Calculated properties

formula & space group & case & functional & remark & result & experiment \\
\hline
cobalt arsenide sulfide & P2/m & - & WC & - & density of electronic states g(E) within roughly 0.2 eV on either side of the Fermi level 0.491 states/eV per atom & - \\
In4Sb3PS4 & Cm & - & PET-OMAD-S (machine-learned potential) & - & G$_{VRH}$ 18.18 GPa; modulus of elasticity (Hill average) 45.02 GPa; ν$_{VRH}$ 0.238; polycrystalline longitudinal sound velocity 3.123 km s⁻¹; polycrystalline transverse sound velocity 1.831 km s⁻¹; θ$_D$^el 206.4 K & - \\
MgY2Ag & Fm-3m & - & hybrid DFT (HSE06) & - & density of electronic states g(E) within roughly 0.2 eV on either side of the Fermi level 0.684 states/eV per atom; average Fermi velocity 5.017 10⁵ m/s & - \\
Ti2HfMoC4 & C2/m & +1.5% biaxial strain in the (001) plane, other dimensions held & CHGNet 0.3.0 (machine-learned potential) & - & strain energy 9.269 meV/atom; average in-plane stress (tensile positive) 8.582 GPa & - \\
Li4UO5 & I4/m & +2.25% biaxial strain in the (001) plane, other dimensions held & DFT (PBEsol) & - & lowest Γ-point phonon frequency excluding acoustic modes (imaginary reported as negative) 123.3 1/cm; direction-averaged optical dielectric constant 4.222; static refractive index n(0) averaged over directions 2.055; signed birefringence (n$_ε$ − n$_ω$) 0.076 & - \\
Mg$_2$Au$_2$AsSb & P3m1 & - & DFT (PBEsol) & - & E$_f$ -0.34 eV atom⁻¹ & - \\
HfFe6Ge6 & P6/mmm & -2.4% biaxial strain in the (10-10) plane, other dimensions held & BLYP & - & density of electronic states g(E) within roughly 0.4 eV on either side of the Fermi level 0.932 states/eV per atom; spin polarization near the Fermi level -41.98 %; largest single-site spin moment (m$_{max}$) 1.344 μB & HfFe6Ge6 (P6/mmm): ordered moment 1.9 μB (for Fe, at a low temperature, by neutron diffraction, on a powder) \\
carbon dioxide & P4$_2$/mnm & at a pressure of 0.5 GPa & HSE06+D3 & doubtful: two programs disagree under rVV10 & average volume per atom 14.3 Å³/atom & CO2 (Pa-3) at ambient pressure: volume 14.82 Å³/atom (150 K, diffraction) \\
In$_2$Al$_2$PAs$_3$ & Cmm2 & - & hybrid DFT (HSE06) & - & average volume per atom 24.8 Å³/atom & - \\
Zn$_2$GeSn$_3$O$_6$ & Cm & - & r2SCAN+D3(BJ) & - & theoretical direct gap E$_g$,dir 1.709 eV & - \\
LiBa$_2$RuO$_6$ & Fm$\bar{3}$m & - & DFT-LDA & - & density of electronic states g(E) within roughly 0.2 eV on either side of the Fermi level 0.505 states/eV per atom & - \\
Sc$_4$GaC$_2$Pb & P$\bar{6}$m2 & - & DFT (PBEsol) & - & average volume per atom 17.5 Å³/atom & - \\